Computed values

* Co<sub>5</sub>RuAl<sub>6</sub> [No. 65]: PET-OMat-S (machine-learned potential) (remark: without LO-TO splitting) highest Γ-point phonon frequency 411 cm⁻¹
* WSb4 [C2/c]: DFT-PBEsol (remark: without LO-TO splitting) highest Γ-point phonon frequency 209 cm⁻¹
* MgPd<sub>4</sub>O<sub>8</sub> [No. 166]: MACE-MPA-0 (machine-learned potential) (remark: without LO-TO splitting) highest Γ-point phonon frequency 514 cm⁻¹
* K<sub>3</sub>Mg<sub>2</sub>F<sub>7</sub> [No. 139]: PET-MAD-S 1.6 (machine-learned potential) (remark: without LO-TO splitting) highest Γ-point phonon frequency 493 cm⁻¹
* gray As [R-3m], +2% uniaxial strain along [1-100], other dimensions held: DFT (LDA) (remark: without LO-TO splitting) highest Γ-point phonon frequency 232 cm⁻¹; vs measured: unstrained As (R-3m): highest zone-centre phonon 255.7 cm⁻¹ (single crystal, Raman scattering at room temperature)
* PbCu<sub>3</sub>O<sub>2</sub>Se<sub>2</sub> [No. 42]: DFT-PBEsol (remark: without LO-TO splitting) highest Γ-point phonon frequency 631 cm⁻¹
* Ag<sub>3</sub>ReF<sub>7</sub> [No. 8]: SevenNet-0 (machine-learned potential) (remark: without LO-TO splitting) highest Γ-point phonon frequency 535 cm⁻¹
* Zn<sub>3</sub>Hg<sub>2</sub>STe<sub>4</sub> [No. 160]: PET-OMat-S (machine-learned potential) (remark: without LO-TO splitting) highest Γ-point phonon frequency 246 cm⁻¹
* Ag<sub>2</sub>MgI<sub>4</sub> [No. 65]: DFT-r2SCAN (remark: without LO-TO splitting) highest Γ-point phonon frequency 218 cm⁻¹
* Ti<sub>3</sub>AlN<sub>2</sub> MAX phase: SevenNet-l3i5 (machine-learned potential) (remark: without LO-TO splitting) highest Γ-point phonon frequency 571 cm⁻¹
* CuNCO [P21/m]: rev-vdW-DF2 (remark: without LO-TO splitting) highest Γ-point phonon frequency 2242 cm⁻¹
* C<sub>9</sub>H<sub>7</sub>As<sub>3</sub> [No. 2], at 1 GPa: r2SCAN+D3(BJ) (remark: without LO-TO splitting) highest Γ-point phonon frequency 3210 cm⁻¹
* Hf3AuN [Pm-3m]: DFT-PBEsol (remark: without LO-TO splitting) highest Γ-point phonon frequency 605 cm⁻¹
* Cd<sub>5</sub>Hg<sub>2</sub>Se<sub>7</sub> [No. 160]: Stillinger-Weber (force field) (remark: without LO-TO splitting) highest Γ-point phonon frequency 258 cm⁻¹
* ZrGeO<sub>4</sub> [No. 115]: PET-OMat-S (machine-learned potential) (remark: without LO-TO splitting) highest Γ-point phonon frequency 682 cm⁻¹; vs measured: ZrGeO4 (I41/a): highest zone-centre phonon 802 cm⁻¹ (powder, Raman spectroscopy)
* Fe<sub>7</sub>Ni<sub>3</sub> [No. 12]: MACE-MPA-0 (machine-learned potential) (remark: without LO-TO splitting) highest Γ-point phonon frequency 222 cm⁻¹